According to LDA, FeS (P4/nmm) (+1% axial strain in the [100] direction) has a volume of 14.9 Å³ per atom. Measurements on unstrained FeS (P4/nmm) find a volume of 17.03 Å³/atom (298 K, diffraction).
At the PET-OMAD-S (machine-learned potential) level, MgZrO3 (R3c) shows an elastic constant C44 of 86.66 GPa, a Poisson's ratio (Hill average) of 0.274, a longitudinal speed of sound in a polycrystal of 7.432 km/s, a transverse speed of sound in a polycrystal of 4.146 km/s and an elastic Debye temperature of 610.4 K.
At the SevenNet-l3i5 (machine-learned potential) level, Ti4MoCu3 (P4/mmm) shows a volume of 15.0 Å³ per atom.
At the PET-OMat-S (machine-learned potential) level, Mg4SSe2Te (R3m) shows an elastic constant C44 of 12.81 GPa, a Poisson's ratio (Hill average) of 0.340, a longitudinal speed of sound in a polycrystal of 4.486 km/s, a transverse speed of sound in a polycrystal of 2.209 km/s and an elastic Debye temperature of 244.1 K.
At the PBEsol level, Cs2K2NaLi3Te4 (Fmm2) shows a volume of 33.3 Å³ per atom.
At the PBEsol level, YNbP2 (R-3m) shows a density of states within about 0.2 eV of the Fermi level of 0.372 states/eV per atom, a mean Fermi velocity of 4.472 10⁵ m/s, a shear modulus (Hill average) of 77.97 GPa, a Young's modulus (Hill average) of 195.7 GPa, an elastic constant C11 of 232.8 GPa and an elastic constant C12 of 66.44 GPa.
According to MACE-MPA-0 (machine-learned potential), RbHO (Cmc21) has a volume of 16.8 Å³ per atom.
At the r2SCAN level, ordered Ge0.4375Si0.5625 (R3m) (remark: without LO-TO splitting) shows a highest zone-center phonon frequency of 497 cm⁻¹.
According to PET-OMat-S+D3(BJ) (machine-learned potential), Cs4Pt2S2TeSe (Cm) has a volume of 31.6 Å³ per atom.
According to SCAN0, HgTl2PbBr4 (C2/m) (-1.5% equibiaxial strain in (010)) has a calculated smallest direct gap of 3.767 eV.
At the AM05 level, Li2SiSe3 (Cc) shows a mean electron effective mass of 0.37 electron masses.
According to HSE06, ordered GeS1.5Se0.5 (Pm) (constrained to the Hf2S3Se lattice) has a calculated smallest direct gap of 1.150 eV.
According to OFR2, Ti2PtNiAl2 (P-6m2) has a formation energy of -0.70 eV per atom.
At the vdW-DF2 level, InS (Pnnm) shows a volume of 28.2 Å³ per atom. When it is measured, the volume is 23.29 Å³/atom (diffraction).
At the HSE06 level, CaZrBi2 (C2/m) shows a calculated band gap of 0.00 eV.
According to HSE06, Cd4Zn2SeS3Te2 (C2) (-4.5% biaxial strain in the (001) plane, other dimensions held) has a mean distance to the nearest neighbour of 2.456 Å, a shortest distance from Se to its first shell of neighbours of 2.437 Å and a longest distance from Se to its first shell of neighbours of 2.578 Å.